Formula, Symmetry, Case, Functional, Remark, Result, experiment
orthorhombic ordered Sn0.5Ge0.5S1.5Se0.5, "Ima2, #46", under biaxial strain of -1.5% in the (001) plane, DFT-PBEsol, -, average volume per atom 21.6 Å^3/atom, -
tetragonal perovskite barium titanium oxide, -, pressurized to 2 GPa, PET-OMAD-S (machine-learned potential), -, lowest q = 0 optical phonon frequency ν_opt (minus sign if imaginary) -107.9 1/cm, -
orthorhombic ordered Ta0.5Nb0.5As0.25P0.75, "Pmm2, #25", under uniaxial strain of -1.2% in the [100] direction, DFT-r2SCAN, -, "ΔE vs. the undeformed cell 1.981 meV atom⁻¹; uniaxial stress (+ tensile, − compressive) -3.226 GPa", -
cubic HgFe6O8, "Fm-3m, #225", -, PBE+U, -, average volume per atom 14.8 Å^3/atom, -
alpha-elemental tin, -, pressurized to 6 GPa, DFT (LDA), without LO-TO splitting, highest phonon wavenumber at q = 0 (without LO–TO splitting) 215 1/cm, "Sn (diamond cubic (alpha-Sn), Fd-3m): highest zone-centre phonon = 198 cm⁻¹ (film, 300 K, Raman spectroscopy)"
orthorhombic GaInNSb, "Pmm2, #25", -, DFT-PBEsol, -, mean Fermi speed 7.723 10⁵ m/s, -
Sc4InN5, R-3m, "+1.5% biaxial strain in the (0001) plane, other dimensions held", DFT-PBEsol, -, calculated smallest direct gap 1.416 eV, -
rhombohedral NbBiNa2O6, "R3, #146", -, DFT-PBEsol, -, calculated band gap 1.14 eV, -
ZnZrH6, R-3m, at 20 GPa, PET-OMAD-S (machine-learned potential), -, average volume per atom 5.7 Å^3/atom, -
cubic Cu3Pt, "Pm-3m, #221", pressurized to 5 GPa, revTPSS, doubtful, electronic DOS in a window of about ±0.2 eV centered on the Fermi energy 0.458 states/eV per atom; mean Fermi speed 5.233 10⁵ m/s, -
ZrNiSi2, Pmn21, +0.8% biaxial strain in the (001) plane, MACE-MPA-0 (machine-learned potential), -, average volume per atom 14.4 Å^3/atom, -
YTe2I2, -, 2D sheet, DFT-PBEsol, -, ΔE_f -1.02 eV atom⁻¹, -
LiLa4AuO8, Cmmm, -, PET-OMat-S (machine-learned potential), -, average volume per atom 14.9 Å^3/atom, volume = 14.80 Å³/atom (diffraction)
thortveitite-type Mn2P2O7, C2/m, -, PBE+U, -, largest local spin magnetic moment μ_spin 4.660 Bohr magnetons, -
beta-trisilicon tetranitride, -, under uniaxial strain of +1.2% in the [1-100] direction, DFT-r2SCAN, -, "hole effective mass m_h* harmonically averaged over directions 1.028 m_e; ΔE vs. the undeformed cell 1.586 meV atom⁻¹; uniaxial stress (+ tensile, − compressive) 4.189 GPa", -
rhombohedral Hf3SSe5, "R3, #146", -, optB88-vdW, -, average volume per atom 25.2 Å^3/atom, -
face-centered cubic metallic lithium, -, -, DFT-PBE, -, average volume per atom 20.3 Å^3/atom, volume = 21.35 Å³/atom (diffraction)
PdNiZn2, Pmmm, +3.6% shear strain between [100] and [001], DFT-PBE, -, ⟨d_NN⟩ 2.548 Å; min. Pd–1NN distance 2.623 Å; maximum distance from Pd to its first-shell neighbors 2.830 Å, -
AlB3N4, Pmm2, at 4.5 GPa, vdW-DF-C09, -, m_e* 0.63 m_e, -
monoclinic In4ZnSiN6, "Cm, #8", -, DFT-PBE, doubtful: the gap is so narrow that the bands may be crossed or inverted, calculated smallest direct gap 0.058 eV, -
trigonal ordered InSe0.75S0.25, "P3m1, #156", -, PBE+D3(BJ), -, lowest q = 0 optical phonon frequency ν_opt (minus sign if imaginary) 20.65 1/cm, -
orthorhombic ordered PbZr0.5Ti0.5O3, "Pmm2, #25", -, DFT-PBE, -, lowest q = 0 optical phonon frequency ν_opt (minus sign if imaginary) 45.21 1/cm; average high-frequency dielectric constant 6.144; polarization-averaged long-wavelength refractive index 2.479, "PbZr0.5Ti0.5O3 (alloy, P4mm): refractive index = 2.54 (film, ellipsometry at 633 nm); PbZr0.5Ti0.5O3 (perovskite, P4mm): electronic permittivity = 5.64 (film, spectroscopic ellipsometry)"
tetragonal AlIn2Sb3, "I-4m2, #119", -, PET-OMat-S (machine-learned potential), -, bulk modulus B 40 GPa, -
monoclinic MoTiZr2Si8, "P2, #3", under uniaxial strain of -1% in the [100] direction, PET-OMat-S (machine-learned potential), -, "ΔE vs. the undeformed cell 1.030 meV atom⁻¹; uniaxial stress (+ tensile, − compressive) -2.177 GPa", -
NaNiW2O8, P-3m1, -, PBE+U, -, ΔE_f -1.81 eV atom⁻¹, -
zincblende gallium(III) arsenide, -, "uniaxial strain ∥ [110]: +4.5%, transverse dimensions constant", DFT-HSE06, -, calculated band gap 0.56 eV, "unstrained GaAs (zincblende, F-43m): band gap = 1.43 eV"
trigonal Zn3S2Se, "P3m1, #156", "P3m1 configuration, 33% heteroatomic pairs", r2SCAN+D3(BJ), doubtful: it includes the strain energy of another functional's geometry, ΔE_f -0.96 eV atom⁻¹, -
monoclinic Mo3W2Al, "Pm, #6", -, DFT-PBEsol, -, calculated band gap 0.00 eV, -
tetragonal ScGeSe2I, "I-4m2, #119", -, DFT-PBEsol, without LO-TO splitting, highest phonon wavenumber at q = 0 (without LO–TO splitting) 273 1/cm, -
rhombohedral In2Co3Te2, "R-3m, #166", -, PET-OMat-S (machine-learned potential), -, C44 49.33 GPa; ν_H 0.264; longitudinal wave speed c_L in a polycrystal 3.894 km s⁻¹; polycrystalline shear wave velocity 2.205 km s⁻¹; Debye temperature derived from elastic moduli 272.8 K, -
monoclinic ZnAg2C4N4S4, "C2/c, #15", -, HSE06@PBE, -, calculated band gap 4.29 eV, -
trigonal MoCrN2, "P-3m1, #164", pressurized to 8 GPa, DFT-r2SCAN, doubtful, calculated band gap 0.00 eV, -